In experiments on ZrS2 (P-3m1), the band gap is 1.7 eV (1T).
Task: estimate the PBE0 result for 1T-zirconium disulphide.
Answer: calculated band gap 2.64 eV

Q: What does DFT-HSE06 give for defect chalcopyrite zinc gallium sulfide [I-4]?
A: The ΔHf is -0.87 eV/atom.

As measured, AgBiP2Se6 (R-3) has a = 6.652, c = 39.615 Å (single crystal, 298 K, single-crystal X-ray diffraction).
Task: estimate the revTPSS result for AgBiP2Se6 [R-3].
Answer: lattice constant a 6.659 Å and lattice parameter c 42.700 Å

As measured, Fe3Al2Si4 (Cmcm) has a volume of 12.81 Å³/atom (293 K, diffraction).
Q: What does B3LYP give for Fe3Al2Si4 [Cmcm]?
A: The volume per atom is 12.4 Å^3/atom.